First-principles data

According to r²SCAN+D3(BJ), scheelite-type YVO₄ (remark: without LO-TO splitting) has a highest-frequency Γ mode without LO–TO splitting of 853 cm^-1. Measurements on it find a highest zone-centre phonon of 828 cm⁻¹ (Raman scattering).

According to PBEsol, ordered MgSe₀.₅Te₀.₅ (P3m1, No. 156) (under 6 GPa pressure) (remark: without LO-TO splitting) has a highest-frequency Γ mode without LO–TO splitting of 336 cm^-1.

At the HISS+SOC level, Mg4RhAg (P4/mmm) (remark: without LO-TO splitting) shows a highest-frequency Γ mode without LO–TO splitting of 344 cm^-1.

According to r2SCAN, CaTi2O5 (C2) (remark: without LO-TO splitting) has a highest-frequency Γ mode without LO–TO splitting of 850 cm^-1.

According to PBEsol, Rh2Ni3 (Immm) (-0.5% biaxial strain in the (100) plane) (remark: without LO-TO splitting) has a highest-frequency Γ mode without LO–TO splitting of 266 cm^-1.

At the PBEsol level, Cs1 Li1 Se1 (P4/nmm, No. 129) (remark: without LO-TO splitting) shows a highest-frequency Γ mode without LO–TO splitting of 348 cm^-1.

According to PET-OMAD-S (machine-learned potential), Ba1 Ge2 Te3 (P3̄m1, No. 164) (remark: without LO-TO splitting) has a highest-frequency Γ mode without LO–TO splitting of 150 cm^-1.

According to LDA, C5 Sn3 (P4̄3m, No. 215) (remark: without LO-TO splitting) has a highest-frequency Γ mode without LO–TO splitting of 719 cm^-1.

According to HSE06, Ag1 Sn2 Te3 (Immm, No. 71) (remark: without LO-TO splitting) has a highest-frequency Γ mode without LO–TO splitting of 119 cm^-1.

At the r2SCAN level, Al2 Ga3 N4 P1 (R3m, No. 160) (under biaxial strain of +1% in the (101̄0) plane) (remark: without LO-TO splitting) shows a highest-frequency Γ mode without LO–TO splitting of 737 cm^-1.

According to PBEsol, Fe2 Ge1 Mn4 Si1 (P4̄m2, No. 115) (remark: doubtful; without LO-TO splitting) has a highest-frequency Γ mode without LO–TO splitting of 366 cm^-1.

According to PBEsol, Ba1 In2 Mg1 Pd2 (P3̄m1, No. 164) (remark: without LO-TO splitting) has a highest-frequency Γ mode without LO–TO splitting of 214 cm^-1.

At the HSE06 level, As1 Ga4 In2 N1 P4 (P1, No. 1) (remark: without LO-TO splitting) shows a highest-frequency Γ mode without LO–TO splitting of 550 cm^-1.

At the HSE06 level, Au2 Pd1 Zn2 (R3̄m, No. 166) (remark: without LO-TO splitting) shows a highest-frequency Γ mode without LO–TO splitting of 175 cm^-1.

According to r2SCAN, ordered Zr₀.₅Ti₁.₅N (Amm2, No. 38) (remark: without LO-TO splitting) has a highest-frequency Γ mode without LO–TO splitting of 605 cm^-1.

According to HSE06, D022 TaPt₃ (I4/mmm, No. 139) (remark: without LO-TO splitting) has a highest-frequency Γ mode without LO–TO splitting of 175 cm^-1.

According to HSE06, Au1 Pd2 Zr1 (I4/mmm, No. 139) (under 20 GPa pressure) (remark: without LO-TO splitting) has a highest-frequency Γ mode without LO–TO splitting of 214 cm^-1.

According to PBEsol, Na3 O3 Y1 (Pm3̄m, No. 221) (remark: without LO-TO splitting) has a highest-frequency Γ mode without LO–TO splitting of 391 cm^-1.

According to LDA, ordered In₀.₅Ga₀.₅S (P2₁/m, No. 11) (remark: without LO-TO splitting) has a highest-frequency Γ mode without LO–TO splitting of 426 cm^-1.

According to MACE-MPA-0 (machine-learned potential), NiAs-type NbS (P6₃/mmc, No. 194) (remark: without LO-TO splitting) has a highest-frequency Γ mode without LO–TO splitting of 382 cm^-1.

According to GFN1-xTB (tight binding), Ag4 I5 Na1 (I4/mmm, No. 139) (remark: without LO-TO splitting) has a highest-frequency Γ mode without LO–TO splitting of 178 cm^-1.

At the r²SCAN+D3(BJ) level, 1T-HfS₂ (-3% [112̄0] uniaxial strain) (remark: without LO-TO splitting) shows a highest-frequency Γ mode without LO–TO splitting of 346 cm^-1. In experiments on unstrained HfS2 (1T, P-3m1), the highest zone-centre phonon is 340.2 cm⁻¹ (300 K, Raman scattering).

According to PBEsol, Ag2 Cu1 Pt5 (I4/mmm, No. 139) (remark: without LO-TO splitting) has a highest-frequency Γ mode without LO–TO splitting of 222 cm^-1.

At the HSE06 level, In1 Sn1 (P4/mmm, No. 123) (under 1 GPa pressure) (remark: without LO-TO splitting) shows a highest-frequency Γ mode without LO–TO splitting of 86 cm^-1.